r2SCAN gives Rh$_{3}$Be$_{4}$ [C2/m, no. 12] a ρ$_{calc}$ of 7.97 g/cm^3, a formation energy ΔE$_{cp}$ relative to the most competing phases of 10 meV per atom, a cohesive energy E$_{c}$ of 5.14 eV/atom and a total DOS at the Fermi energy of 0.23 per eV per atom.
r2SCAN gives CoSnO3 [R3c] a formation enthalpy of -1.53 eV/atom.
r2SCAN predicts that delafossite CuAlO2 [R-3m] has a bulk modulus of 188 GPa. Experiment gives it a bulk modulus of 200 GPa (high-pressure X-ray diffraction).
PBE gives Cr3CoPt4 [P4/mmm] an atomic volume of 14.0 A^3/atom.
r2SCAN+U gives Ag2CrF6 [P42/mnm] a ρ$_{calc}$ of 5.01 g/cm^3 and a total DOS at the Fermi energy of 0.525 per eV per atom.
r2SCAN+U predicts that LiCo2P3O10 [P21/m] has a net spin moment of 0.00 Bohr magnetons per atom.
r2SCAN+rVV10 gives KSrBi [P4/nmm] a formation enthalpy of -0.83 eV/atom.
r2SCAN+U predicts that MnMoO(PO$_{4}$) [C2/c, no. 15] has a net spin moment of 0.25 Bohr magnetons per atom.
PBE predicts that Cu$_{2}$CrSe$_{4}$ [I-42m, no. 121] has a formation enthalpy of -0.29 eV/atom.
PBE predicts that K$_{3}$NaBe$_{2}$F$_{8}$ [P-3m1, no. 164] has a net spin moment of 0.00 Bohr magnetons per atom.
r2SCAN predicts that half-Heusler ZrIrSb has a formation enthalpy of -1.11 eV/atom.
HSE06 predicts that Cu2ZnSiS4 [Pc] has a calculated direct band gap of 3.06 eV. Measurements on Cu2ZnSiS4 (wurtz-stannite, Pmn21) find a smallest direct gap of 3.39 eV (single crystal, E perpendicular to c, extrapolated to 0 K, piezoreflectance).
r2SCAN gives Mg4(CN2)N2 [R-3m] an atomic volume of 11.3 A^3/atom.
r2SCAN predicts that CuGaSi$_{2}$P$_{4}$ [I-42m, no. 121] has an atomic volume of 18.4 A^3/atom.
r2SCAN+rVV10 predicts that ScF$_{3}$ [P6$_{3}$/mmc, no. 194] has a formation enthalpy of -3.98 eV/atom. Experiment gives ScF3 (Pm-3m) a formation enthalpy of -389.4 kcal/mol (298 K).
PBE predicts that Y2IrAu [Fm-3m] has an atomic volume of 21.7 A^3/atom.